galena (PbS) (Fm-3m)
functional: GAM
atomic volume: 28.7 Å^3/atom
experiment: volume = 26.06 Å³/atom (250 K, diffraction)

ordered Sn$_{0.25}$Si$_{0.75}$ (I$\bar{4}$2d)
functional: PET-MAD-S 1.6 (machine-learned potential)
atomic volume: 23.4 Å^3/atom